DFT results

Crystal	Symmetry	Functional	Remark	ΔHf [eV/atom]	experiment
Ta-Ru compound Ta3Ru	No. 71	r²SCAN	-	-0.28	-
LaCrO3 (lanthanum chromium oxide)	No. 167	r²SCAN	not the ground state	-3.17	LaCrO3 (Pnma): formation enthalpy = -1536 kJ/mol (298.15 K, from solid-state cell emf measured at 875-1175 K)
Zr3PdZn2	P4mm	PBEsol+SOC	doubtful: it includes the strain energy of another functional's geometry	-0.37	-
Pt2 S6 Se1 Sn2 Te1	No. 8	HSE06+D3(BJ)	-	-0.53	-
C2 N4 Nb3 V3	No. 156	PBEsol	-	-0.95	-
Sc-Zr-Zn compound Sc2ZrZn3	No. 123	r²SCAN+SOC	-	-0.38	-
As5 P3	No. 1	vdW-DF2	-	0.05	-
LaAg3Si (lanthanum silver silicide)	No. 107	LDA	doubtful: it includes the strain energy of another functional's geometry	-0.30	-
ordered Sn0.0625Ge0.75Si0.1875	No. 156	LDA	-	0.04	-
CaY2O4	Fd-3m	rSCAN	doubtful: it includes the strain energy of another functional's geometry	-3.65	-
LaN (lanthanum nitride)	No. 194	PBEsol	-	-1.36	LaN (Fm-3m): formation enthalpy = -71.5 kcal/mol, or -1.55 eV/atom (298 K)
Cu2HgGeS2Te2	C2	PBEsol	-	-0.19	-